Q: What does LDA+SOC give for Ti2WAl [P4/mmm]?
A: The density of states N(E) averaged over approximately EF ± 0.2 eV is 0.648 states/eV per atom and the average vF is 3.614 10⁵ m/s.

Q: What does WC give for K5AuO2Se [P4/mmm]?
A: The theoretical bandgap energy is 1.69 eV.

Task: estimate the HSEsol result for Ba2Mg4Au2ZnCd [P4mm] (remark: doubtful).
Answer: density of states N(E) averaged over approximately EF ± 0.4 eV 0.504 states/eV per atom

Task: estimate the DFT (PBEsol) result for Y2Zn17 [R-3m] ((0001)-plane biaxial strain: -1.2%).
Answer: reflectance at 589 nm 59.20 %, RI at 589 nm 4.040, extinction coefficient κ (λ = 589 nm) 3.769, RI at 193 nm 0.463 and extinction coefficient κ (λ = 193 nm) 2.182

Q: What does evGW@r2SCAN give for Cd4Zn4Se7Te [Pmm2] (+4.5% shear deformation between [001] and [100])?
A: The theoretical Eg (direct) is 1.602 eV.

Task: estimate the OFR2 result for SrCd6ZnAg3 [Amm2] (P = 6 GPa).
Answer: density of states N(E) averaged over approximately EF ± 0.4 eV 0.382 states/eV per atom

Q: What does vdW-DF-cx give for Zn2Si2As3P [C2]?
A: The theoretical bandgap energy is 1.22 eV.

Q: What does DFT (r2SCAN) give for CoFeBi2O8 [Cmmm] (P = 1.5 GPa)?
A: The magnetic moment per atom is 0.39 μB/atom.

Task: estimate the DFT (r2SCAN) result for La2CuIrAs2O2 [P-4m2] ((001)-plane biaxial strain: -4.5%).
Answer: average volume per atom 17.7 Å³ per atom

Task: estimate the DFT (PBEsol) result for TiNb3Co8 [P3m1].
Answer: unit-cell edge length a 4.691 Å, unit-cell parameter c 7.610 Å, density ρ 9.138 g cm⁻³ and mean nearest-neighbor separation 2.455 Å

Q: What does hybrid DFT (HSE06) give for Sn3Si2 [R-3m] (+2% biaxial strain in the (0001) plane)?
A: The theoretical bandgap energy is 0.00 eV.

Task: estimate the HSE06+D3(BJ) result for C6N6S3 [P21/m] (remark: doubtful).
Answer: hole conductivity effective mass (directional harmonic mean) 3.009 m₀

Q: What does WC give for KCrTeO6 [P312] (P = 5 GPa)?
A: The maximum spin magnetic moment on a single atom is 0.949 μ_B.

Q: What does PBE+U give for NdGdBiSb3 [C2/m]?
A: The unit-cell edge length a is 6.183 Å, the b lattice parameter is 6.293 Å, the unit-cell parameter c is 18.30 Å and the cell angle beta (conventional cell) is 90.40 °.

Q: What does rVV10 give for C4H9NO4Se [Pc] (P = 1.5 GPa)?
A: The average volume per atom is 9.2 Å³ per atom.

Task: estimate the DFT (PBEsol) result for Li12As2BiP [Imm2] (-2.4% uniaxial strain along [010]) (remark: doubtful).
Answer: hole conductivity effective mass (directional harmonic mean) 0.405 m₀

Q: What does LDA (VWN) give for AuPd3 [Cmmm]?
A: The density of states N(E) averaged over approximately EF ± 0.2 eV is 1.537 states/eV per atom and the average vF is 2.671 10⁵ m/s.

Task: estimate the OFR2 result for C3H5NSe2 [P-1].
Answer: hole conductivity effective mass (directional harmonic mean) 1.648 m₀

Q: What does DFT (PBEsol) give for ZnTe [R3m]?
A: The incompressibility is 50 GPa.
Experiment gives ZnTe (zincblende, F-43m) a bulk modulus of 52 GPa (powder, high-pressure XRD).

Task: estimate the DFT (r2SCAN) result for Sr6SnO8 [Fm-3m].
Answer: incompressibility 93 GPa

Task: estimate the SG4 result for Cs2KRhF6 [Fm-3m].
Answer: formation energy from the elements -2.32 eV atom⁻¹

Task: estimate the SevenNet-0 (machine-learned potential) result for Ti5Pb3 [P63/mcm].
Answer: elastic modulus C44 11.94 GPa, νH 0.382, vL (polycrystal) 3.417 km s⁻¹, aggregate shear-wave velocity VS 1.492 km s⁻¹ and Debye temperature from elastic constants 184.0 K

Q: What does PET-OMAD-S (machine-learned potential) give for Pt4AgPdSi2 [Cm]?
A: The lowest zone-center optical phonon frequency (negative if imaginary) is 62.81 cm^-1.

Task: estimate the DFT (LDA) result for C2H6IP [Pbca] (remark: doubtful: it includes the strain energy of another functional's geometry).
Answer: formation energy from the elements -0.24 eV atom⁻¹

Task: estimate the HSE06+D3 result for CF4 [Cmc21] (at 3 GPa) (remark: doubtful).
Answer: hole conductivity effective mass (directional harmonic mean) 5.705 m₀

Q: What does hybrid DFT (HSE06) give for LaCuAuGe2 [I-4m2]?
A: The formation energy from the elements is -0.65 eV atom⁻¹.

Q: What does BEEF-vdW give for Hf3CrAl2C2 [P3m1] (lattice fixed to that of Ti3CrAl2C2)?
A: The density of states N(E) averaged over approximately EF ± 0.2 eV is 0.401 states/eV per atom.

Q: What does DFT (PBEsol) give for rocksaline MgMoN2 (+3% shear deformation between [11-20] and [0001])?
A: The threshold energy for strong absorption (10 per micrometer) is 2.134 eV, the reflectance at 589 nm is 39.87 %, the RI at 589 nm is 4.386, the extinction coefficient κ (λ = 589 nm) is 0.409, the RI at 193 nm is 2.486 and the extinction coefficient κ (λ = 193 nm) is 2.063.

Task: estimate the rev-vdW-DF2 result for Ga4TeSe3 [P63mc] (uniaxially strained by +1% along [1-100]).
Answer: strain energy per atom 0.511 meV atom⁻¹ and stress along the uniaxial loading direction (positive for tension) 0.701 GPa

Q: What does LAK give for BaAuCdGe2 [I-4m2] (remark: doubtful: it includes the strain energy of another functional's geometry)?
A: The formation energy from the elements is -0.39 eV atom⁻¹.

Q: What does GW (G0W0@PBEsol) give for Mg2PbZnTe4 [Pm] (uniaxially strained by +0.5% along [100])?
A: The theoretical Eg (direct) is 2.034 eV and the median optical transition energy is 4.763 eV.

Task: estimate the hybrid DFT (HSE06) result for Pb2BiInS5 [Cmc21] (lattice fixed to that of Ba2BiInS5).
Answer: theoretical Eg (direct) 2.229 eV